Computed values

Task: estimate the DFT (PBE) result for zinc-blende gallium antimonide.
Answer: Hill-averaged shear modulus GH 28.35 GPa, E_VRH 70.24 GPa, C11 71.82 GPa, C12 31.36 GPa, C44 35.53 GPa and Poisson's ratio (Voigt–Reuss–Hill average) 0.239
In experiments on it, the shear modulus is 34.2 GPa (isotropic average of measured elastic constants), the Young's modulus is 88 GPa (zincblende, isotropic polycrystal average), the C11 is 88.42 GPa (zincblende, 298 K), the C12 is 40.33 GPa (single crystal, 293 K, ultrasonic), the C44 is 43.2 GPa (ZnS type, single crystal, adiabatic) and the Poisson's ratio is 0.248 (isotropic average of measured elastic constants).

Task: estimate the DFT (PBE) result for the gallium vanadium nitride Ga3V3N8 (P-6, hexagonal) (+1.6% uniaxial strain along [11-20]) (remark: doubtful: the gap is so narrow that the bands may be crossed or inverted).
Answer: theoretical Eg 0.03 eV